DFT results

1. indium(II) selenide [R-3m]: PBEsol0 calculated minimum direct energy gap 1.589 eV; vs observed: InSe (rhombohedral, R3m): smallest direct gap = 1.35 eV
2. thallium indium sulfide-II [R-3m]: vdW-DF2 mean atomic volume 27.8 A^3/atom; vs observed: volume = 23.39 Å³/atom (diffraction)
3. LuAl [Pm-3m], +1.6% uniaxial strain along [001]: hybrid DFT (HSE06) (remark: without LO-TO splitting) maximum zone-center phonon frequency (no LO-TO splitting) 231 cm⁻¹
4. MnPd2In [Fm-3m], at 5 GPa: DFT-PBEsol total magnetic moment per atom 1.02 μ_B/atom
5. LaGa6 [P4/mmm]: hybrid DFT (HSE06) formation energy per atom -0.42 eV/atom
6. SnGe8Pb3 [Pmm2], at 1.5 GPa: DFT (r2SCAN) (remark: without LO-TO splitting) maximum zone-center phonon frequency (no LO-TO splitting) 261 cm⁻¹
7. Ti8CuRuRh2 [I4/mmm]: DFT-PBEsol mean atomic volume 14.8 A^3/atom
8. HSbS2 [C2/m]: DD-PBE0+SOC calculated VBM–CBM gap 1.92 eV